Measurements on W (Im-3m) find a longitudinal speed of sound of 5.22 km/s (ultrasonic), a transverse speed of sound of 2.88 km/s and a Debye temperature of 310 K (bcc, mean value). OFR2 gives W a longitudinal sound speed of 5.25 km/s, a shear wave velocity of 2.85 km/s and a θ<sub>Debye</sub> of 378 K.

Experimentally, Na2Te (Fm-3m) has a volume of 32.42 Å³/atom (diffraction). DFT-LDA predicts that Na2Te [Fm-3m] has a volume per atom of 30 Å^3/atom.